Simulation summary

formula	space group	system	method	remark	result	experiment
cubic Laves phase MgCu2	-	at 15 GPa	PBE	-	volume 13 Å^3/atom	MgCu2 (Fd-3m) at ambient pressure: volume = 14.42 Å³/atom (diffraction)
Ge2Bi2Te5	#160	+2.25% biaxial strain in the (0001) plane	rev-vdW-DF2	-	lattice constant a 4.379 Å; unit cell dimension c 53.06 Å; calculated density 6.790 g/cm³; avg. NN distance rNN 3.004 Å; minimum first-shell distance around Ge 2.868 Å; distance from germanium to the furthest atom in its first coordination sphere 2.876 Å	unstrained Ge2Bi2Te5 (trigonal, P-3m1): density = 7.244 g/cm³ (calculated from lattice parameters)
Hf3MoN4	#31	+1.6% uniaxial strain along [001]	LDA	-	near-Fermi-level density of states (DOS, window half-width ≈ 0.4 eV) 0.391 states/eV per atom; E(ε) − E(0) 3.993 meV per atom; tension-positive uniaxial stress 7.241 GPa	-
In5Ga3Te3Se5	#8	-2% uniaxial strain along [010]	PBE+D3(BJ)	-	volume 29 Å^3/atom	-
GeSi2N4	#11	at 15 GPa	rSCAN	doubtful	effective mass of electrons 0.42 m_e	-
AuCNS	#186	-	PBE	-	volume 22 Å^3/atom	-
Sr3ZrHfTiO9	Amm2	at 20 GPa	LDA	-	lattice constant a 3.884 Å; length of lattice vector b 5.499 Å; unit cell dimension c 16.61 Å; calculated density 6.781 g/cm³; avg. NN distance rNN 2.046 Å; minimum first-shell distance around Zr 1.960 Å	-
fluorite-type NiSi2	-	-	PBE	-	near-Fermi-level density of states (DOS, window half-width ≈ 0.2 eV) 0.290 states/eV per atom; average Fermi velocity 6.736 10⁵ m/s	-
TaNbP2	Pmm2	Pmm2 order with 12% unlike pairs	r2SCAN	-	calculated density 8.800 g/cm³; avg. NN distance rNN 2.532 Å; lattice constant a 3.329 Å; length of lattice vector b 3.329 Å; unit cell dimension c 22.87 Å	-
Na3BN2	#14	+0.8% biaxial strain in the (100) plane	revTPSS	-	calculated minimum direct band gap 1.941 eV	-
MoFe2Al	I4/mmm	-3% biaxial strain in the (001) plane	PBE	-	volume 12 Å^3/atom	-
TaNbO5	#65	-	r²SCAN+rVV10	-	E_form -2.8 eV per atom	-
CdHgZn2S4	#156	+1.2% biaxial strain in the (0001) plane	PBE	-	volume 24 Å^3/atom	-
PdNiSi2	Pmn21	-	PW91	doubtful: it includes the strain energy of another functional's geometry	E_form -0.5 eV per atom	-
Pb2TiRuO6	#25	-1.6% biaxial strain in the (001) plane	PBE	-	calculated band gap 0.0 eV	-
SnSiO4	Cmmm	+4.5% shear strain between [010] and [100]	GW (G₀W₀@PBE)	-	calculated minimum direct band gap 4.163 eV	-